Computed values

Sn2PbGe3Se6, nanosheet by SevenNet-l3i5 (machine-learned potential) -> ΔHf -0.30 eV/atom
LaIn6 [P4/nbm] by DFT-LDA (remark: doubtful: it includes the strain energy of another functional's geometry) -> ΔHf -0.30 eV/atom
OsSbSe [P21/c] by DFT (PBE) (remark: doubtful: it includes the strain energy of another functional's geometry) -> ΔHf -0.07 eV/atom
RuCuAl4 [R-3m] by DFT-LDA -> ΔHf -0.27 eV/atom
Sn3C5 [P-43m] by PET-MAD-S 1.6 (machine-learned potential) -> ΔHf 1.12 eV/atom
ZrTeSe, nanosheet by DFT (PBE) -> ΔHf -1.11 eV/atom
Fe3C2 [I4/mmm] by DFT (PBE) -> ΔHf 0.32 eV/atom
ε-Ti2N [P42/mnm] by DFT (PBEsol) -> ΔHf -1.45 eV/atom; vs experiment: formation enthalpy -397.4 kJ/mol, or -1.373 eV/atom (handbook value quoted as experimental)